{"formula": "Ga6Se3Te2S", "case": "Te(Se)^× (site 1 of 2) in a sheet, simulation box of 36 atoms", "xc": "WC", "remark": "doubtful", "E_vac − E_VBM [eV]": 5.6}
{"formula": "Ir2PdNi3Si3", "sg": "Amm2", "xc": "r²SCAN+rVV10", "remark": "doubtful: it includes the strain energy of another functional's geometry", "mixing energy relative to PdNiSi and IrNiSi in the P-62m structure [meV per atom]": -6.763}
{"formula": "ordered GaTe0.5Se0.5", "sg": "R3m", "case": "sheet, 2 ML", "xc": "vdW-DF2", "remark": "doubtful", "E_vac − E_VBM [eV]": 4.7}
{"formula": "In", "sg": "I4/mmm", "xc": "r2SCAN", "cell volume per atom [Å³/atom]": 26, "observed": "volume 26.02 Å³/atom (diffraction)"}